Computed values

Task: estimate the HISS result for Sn₃C in P6₃mc.
Answer: volume per atom 23.8 Å³ per atom

Q: What does HSE06 hybrid DFT give for PbTi2O5 in C2 (on the lattice of BaTi2O5)?
A: The theoretical minimum direct band gap is 3.999 eV.

Q: What does r2SCAN meta-GGA give for ZrCo₂As₂ in I4/mmm (on the lattice of ZrCo2P2) (remark: without LO-TO splitting)?
A: The highest Γ-point phonon frequency is 405 cm-1.

Q: What does GGA-PBEsol give for MoFe₂ScN in P4/mmm (remark: not the ground state; without LO-TO splitting)?
A: The highest Γ-point phonon frequency is 546 cm-1.

Task: estimate the DFT-LDA result for ScCuAl2 in P4/mmm.
Answer: volume per atom 15.3 Å³ per atom

Q: What does r2SCAN meta-GGA give for TaHfC in P1̄ (remark: doubtful: this method may have relaxed the cell to another structure than the given one)?
A: The density of states within about 0.4 eV of the Fermi energy is 0.530 states/eV per atom and the maximum phonon frequency at Γ (simulation cell) is 664.8 cm-1.

Task: estimate the WC result for RbK₂LaBr₆ in R3.
Answer: volume per atom 40.1 Å³ per atom

Q: What does r2SCAN meta-GGA give for Nb₂ZnC in P6₃/mmc?
A: The electron-phonon resistivity at 300 K is 57.1 micro-ohm cm.

Task: estimate the GGA-PBEsol result for ZrPtNiGa in P-6m2.
Answer: wavenumber of the lowest-lying optical phonon at the Brillouin zone centre (negative if imaginary) 77.56 cm-1, ab-plane electron-phonon resistivity at 300 K 22.31 micro-ohm cm, e-ph resistivity at 300 K (I ∥ c) 40.47 micro-ohm cm, dimensionless electron–phonon coupling λ_el-ph 0.411 and electron mean free path at 300 K 5.176 nm

Task: estimate the LDA (VWN) result for Co₂AlGe in P4/mmm (on the lattice of Co2AlSi).
Answer: net magnetic moment μ 0.20 μ_B/atom

Task: estimate the HSE06 hybrid DFT result for RuNiCu4 in P4/mmm.
Answer: theoretical energy band gap 0.00 eV

Q: What does HSE06 hybrid DFT give for Na₂ZnSnSTe₃ in Cm (on the lattice of Ag2ZnSnSTe3)?
A: The theoretical energy band gap is 1.24 eV.

Task: estimate the DFT-LDA result for CaTi₂Cu₃ in P4/mmm (on the lattice of CaTi2Ir3).
Answer: density of states within about 0.2 eV of the Fermi energy 1.141 states/eV per atom, spin polarization near the Fermi level 0.23 % and max. atomic spin moment m_s 0.222 μ_B

Q: What does vdW-DF3-opt1 give for SrGe₂Bi in P4/mmm?
A: The volume per atom is 25.0 Å³ per atom.

Task: estimate the r2SCAN+D3(BJ) result for YCu₄Ag in F4̄3m.
Answer: volume per atom 14.5 Å³ per atom

Task: estimate the GGA-PBEsol result for Sc3IrGa5 in P-62m.
Answer: density of states within about 0.2 eV of the Fermi energy 0.360 states/eV per atom, VRH shear modulus G 69.27 GPa, VRH-averaged elastic modulus E 172.1 GPa, C11 186.9 GPa, C12 58.89 GPa and C13 79.94 GPa

Task: estimate the SevenNet-0 (machine-learned potential) result for HfTiNbN₃ in I4mm (at 1.5 GPa) (remark: without LO-TO splitting).
Answer: highest Γ-point phonon frequency 634 cm-1

Task: estimate the GGA-PBEsol result for YGaN₂ in P4̄m2 (+0.5% uniaxial strain along [100]).
Answer: theoretical energy band gap 0.37 eV

Q: What does GGA-PBEsol give for Ag₃AsO₄ in P4̄3n (+2% biaxial strain in the (001) plane)?
A: The volume per atom is 14.3 Å³ per atom.
In the lab, unstrained Ag3AsO4 (P-43n) shows a volume of 14.31 Å³/atom (diffraction).

Task: estimate the Stillinger-Weber (force field) result for Cd₃Hg₃S₂Se₄ in P3m1.
Answer: C44 23.73 GPa, polycrystalline Poisson's ratio ν (Hill average) 0.295, longitudinal sound velocity v_l (polycrystalline) 3.673 km s⁻¹, S-wave velocity of the polycrystalline material 1.981 km s⁻¹ and Debye temperature derived from elastic moduli 219.7 K

Q: What does DFT-LDA give for CsO in Cmce (+2.25% uniaxial strain along [010])?
A: The strain energy is 1.165 meV/atom and the tension-positive uniaxial stress is 0.771 GPa.

Task: estimate the GGA-PBEsol result for BaPbO₃ in C2/m (remark: without LO-TO splitting).
Answer: highest Γ-point phonon frequency 541 cm-1

Task: estimate the r2SCAN meta-GGA result for BaRhGa₃ in I4mm.
Answer: formation energy -0.54 eV per atom

Q: What does rVV10 give for VNO₂F₆ in Cmmm (at 1 GPa) (remark: without LO-TO splitting)?
A: The highest Γ-point phonon frequency is 2322 cm-1.